According to PET-OMat-S (machine-learned potential), hexagonal WTeO6 (P6/mmm) has a V/N of 15 Å^3/atom.

At the PET-OMat-S+D3(BJ) (machine-learned potential) level, Mg4SnTe4Se (Cm) shows a V/N of 33 Å^3/atom.

At the LDA level, tetragonal MoNi2Ga (P4/mmm) shows a V/N of 12 Å^3/atom.

According to AM05, cubic NaPbMnH6 (F-43m) has a V/N of 10 Å^3/atom.

At the PET-MAD-S 1.6 (machine-learned potential) level, orthorhombic IrMoO5 (Pmma) shows a V/N of 12 Å^3/atom.

According to r²SCAN+rVV10, tetragonal Fe7Pt (I4/mmm) has a V/N of 12 Å^3/atom.

According to PBEsol, Sn3Zn2CdS3Se3 (Cm) has a V/N of 26 Å^3/atom.

At the r²SCAN+D3(BJ) level, triclinic C18H14O2Se2 (P-1) (+0.75% equibiaxial strain in (010)) shows a V/N of 11 Å^3/atom.

At the r²SCAN+D3(BJ) level, cubic xenon (Fm-3m) (at 8 gigapascals) shows a V/N of 37 Å^3/atom.

At the SevenNet-0 (machine-learned potential) level, cubic HfFe2Al (Fm-3m) (+2% axial strain in the [110] direction) shows a V/N of 14 Å^3/atom.

At the WC level, Al2NP (R3m) shows a V/N of 15 Å^3/atom.

At the GAM level, tetragonal Cs2USe4 (I4/mmm) shows a V/N of 40 Å^3/atom.

Experiment gives SrMnGe (P4/nmm) a volume of 24.26 Å³/atom (diffraction). At the SevenNet-0 (machine-learned potential) level, tetragonal SrMnGe (P4/nmm) shows a V/N of 27 Å^3/atom.

At the PET-OMat-S (machine-learned potential) level, hexagonal tantalum monophosphide (P-6m2) shows a V/N of 16 Å^3/atom.

Experimentally, unstrained La2CuO4 (Cmce) has a volume of 13.63 Å³/atom (diffraction). According to PBEsol, orthorhombic lanthanum copper oxide (-1.5% axial strain in the [010] direction) has a V/N of 13 Å^3/atom.

According to PET-OMat-S (machine-learned potential), rhombohedral V3Cr3Ge2 (R32) (-1.6% equibiaxial strain in (0001)) has a V/N of 12 Å^3/atom.

According to PBEsol, Ni12In2AlGa (I4/mmm) (-0.8% biaxial strain in the (001) plane) has a V/N of 12 Å^3/atom.

According to PBEsol, monoclinic InCuO (P21/m) (at 4.5 gigapascals) has a V/N of 15 Å^3/atom.

At the PBEsol level, tetragonal Ti5Mo3 (P4/mmm) (-2.25% axial strain in the [001] direction) shows a V/N of 16 Å^3/atom.

At the r2SCAN level, monoclinic Ag2MnSiSSe3 (Cm) shows a V/N of 24 Å^3/atom.

According to MACE-MPA-0+D3(BJ) (machine-learned potential), rhombohedral Mg4Zn3O7 (R-3m) (-2% equibiaxial strain in (0001)) has a V/N of 9 Å^3/atom.

At the MS-PBEl level, tetragonal CdPt2Al (P4/mmm) shows a V/N of 16 Å^3/atom.

According to r2SCAN, cubic Mn4Rh4CuIr3Si4 (P-43m) has a V/N of 13 Å^3/atom.

At the rev-vdW-DF2 level, rhombohedral NbMoSe4 (R3m) (at 1.5 gigapascals) shows a V/N of 20 Å^3/atom.